First-principles data

* tetragonal cesium superoxide: B3LYP ΔH_f -0.92 eV atom⁻¹ [experimental value: formation enthalpy = -286.2 kJ/mol (298.15 K, National Bureau of Standards evaluation of measured thermochemical data)]